First-principles data

Crystal	Space group	System	Theory	Remark	Cell volume per atom [Å³ per atom]	experiment
orthorhombic HfV3N4	Cmmm, #65	-	vdW-DF-C09	-	9.4	-
wurtzite zinc telluride	P63mc, #186	-	Stillinger-Weber (force field)	-	28.4	volume = 27.59 Å³/atom (diffraction)
PdNi2Si3	P4mm	-1% uniaxial strain along [100]	LDA	-	12.1	-
monoclinic NaLaScNbO6	C2/m, #12	+3% uniaxial strain along [100]	GGA-PBEsol	-	12.8	-
MnFe3	P-6m2	-	MEAM (force field)	-	11.9	-
monoclinic Ta2WMo2	C2/m, #12	-	PET-MAD-S 1.6 (machine-learned potential)	-	16.6	-
Nb2MoVO8	Pm	+2% uniaxial strain along [100]	MACE-MPA-0 (machine-learned potential)	doubtful: it relaxed to a cell whose proportions differ from the given one's by over 8%	12.3	-
FeVO3	R3c	-	GGA-PBEsol	doubtful	9.7	-
cubic AgCu2In	F-43m, #216	at 6 GPa	PET-OMat-S (machine-learned potential)	-	15.1	-
monoclinic ZrPtSe4	P2/m, #10	-	PET-OMat-S+D3(BJ) (machine-learned potential)	-	22.6	-
hexagonal ScGaO3	P63/mmc, #194	-	MACE-MPA-0 (machine-learned potential)	-	11.4	-
trigonal InScNP	P3m1, #156	-	r²SCAN	-	19.6	-
trigonal Cd2HgZnS4	P3m1, #156	-	SevenNet-l3i5 (machine-learned potential)	-	24.9	-
ZrN	P63/mmc	-0.5% uniaxial strain along [0001]	SevenNet-0 (machine-learned potential)	-	12.7	unstrained ZrN (Fm-3m): volume = 11.99 Å³/atom (diffraction)
rhombohedral Li8HfO6	R-3, #148	-0.8% biaxial strain in the (0001) plane	MACE-MPA-0 (machine-learned potential)	-	9.0	-
monoclinic LiBiZrTiO6	Cm, #8	-	GGA-PBE	-	15.1	-
Pb2SnTiO6	Pmm2	-	GGA-PBE	-	13.8	-
trigonal Au2Ge2Se5	P-3m1, #164	-	PET-OMat-S (machine-learned potential)	-	21.6	-
InCl3	P-3m1	at 12 GPa	MACE-MPA-0 (machine-learned potential)	-	21.1	-
Li3SbO4	P-43m	-	PBEsol+D3(BJ)	-	19.0	Li3SbO4 (P2/c): volume = 9.49 Å³/atom (293 K, diffraction)
rhombohedral Mn2PdCdSb2	R3m, #160	-	GGA-PBEsol	not the ground state	21.4	-
hexagonal PbSb	P6/mmm, #191	-	r²SCAN+rVV10	-	30.0	-
rhombohedral GaAlN2	R3m, #160	+3% biaxial strain in the (0001) plane	LDA	-	11.2	-
C15 CaAl2	-	-	GGA-PBEsol	-	20.9	volume = 21.49 Å³/atom (diffraction)